Simulation summary

Within r2SCAN meta-GGA, Ga$_2$NiMn (C2/m) is found to have a bulk modulus K of 125 GPa. Ga$_6$ZnOs$_4$Si (P2) was studied in r2SCAN meta-GGA, where its bulk modulus K equals 207 GPa. Within r2SCAN+rVV10, tetragonal perovskite VPbO$_3$ is found to have a bulk modulus K of 73 GPa. Within r2SCAN meta-GGA, AuMoB$_2$ (P3m1) is found to have a bulk modulus K of 226 GPa. Experiment gives Sm2O3 (C2/m) a bulk modulus of 153 GPa (powder, pressure-volume equation of state). Within r2SCAN meta-GGA, monoclinic Sm$_2$O$_3$ is found to have a bulk modulus K of 143 GPa. Ti$_4$C$_3$Cl (P6$_3$/mmc) was studied in r2SCAN meta-GGA, where its bulk modulus K equals 166 GPa. Ni6V2W2O17 (R32) was studied in r2SCAN+U+rVV10, where its bulk modulus K equals 89 GPa. Within r2SCAN meta-GGA, tetragonal SmBe₂Si₂ (I4/mmm, #139) is found to have a bulk modulus K of 100 GPa. Ni$_4$CsGe$_3$ (P4/mmm) was studied in r2SCAN+rVV10, where its bulk modulus K equals 65 GPa. Within r2SCAN+rVV10, Mg$_2$CaLi$_2$ON$_2$ (R$\bar{3}$m) is found to have a bulk modulus K of 106 GPa. Within r2SCAN+rVV10, Au$_4$Ag$_2$Pt$_3$ (Cm) is found to have a bulk modulus K of 185 GPa. AlW$_3$Hf$_2$ (P6$_3$/mmc) was studied in r2SCAN meta-GGA, where its bulk modulus K equals 198 GPa.